Within DFT-r2SCAN, Ag3WO3F3 in R3, no. 146 is found to have a largest Pockels coefficient of 7.06 pm/V, a largest n3r of 48.9 pm/V and a largest n3r over the permittivity along the field of 3.43 pm/V.

Ca4Se3S in P4/mmm was studied in r2SCAN+rVV10 and r2SCAN, where its hole Frohlich coupling equals 1.67, its hole polaron binding equals 60 meV, its hole polaron mass equals 0.89 m_e and its mean longitudinal polar phonon equals 35 meV.

Fe3TiSn2(PO4)6 in R3 was studied in r2SCAN+U (remark: may be too low, without LO-TO splitting), where its highest phonon frequency equals 1235 cm-1.

Cu2ZrTeSeS in C2/m, no. 12 was studied in DFT-r2SCAN, where its rms displacement at 298 K (S, a) equals 0.101 Å, its rms displacement at 298 K (S, b) equals 0.103 Å and its rms displacement at 298 K (S, c) equals 0.102 Å.

ilmenite-type NaMgCl3 was studied in DFT-r2SCAN, where its nearest neighbours (Mg–Cl) equals 2.49 Å and its nearest neighbours (Na–Cl) equals 2.72 Å.

Within r2SCAN+U, thallium jarosite (TlFe3(SO4)2(OH)6) (at 300 K) is found to have a frequency below which heat is carried (50%) of 46 cm-1 and a frequency below which heat is carried (90%) of 232 cm-1.

Within DFT-r2SCAN, β-Yb2Si2O7 (at 300 K) is found to have a lattice thermal conductivity (a) of 9.6 W/(m K), a lattice thermal conductivity (b) of 5.9 W/(m K) and a lattice thermal conductivity (c) of 7.7 W/(m K). Experimentally, it has a thermal conductivity of 4.45 W/(m K) (295 K) and a thermal conductivity of 5.5 W/(m K) (polycrystal, 295 K, steady-state thermoreflectance).

Within r2SCAN+U, silver manganese fluoride (Ag2MnF8) in C2/m, no. 12 is found to have a magnetic moment of 0.00 μB/atom.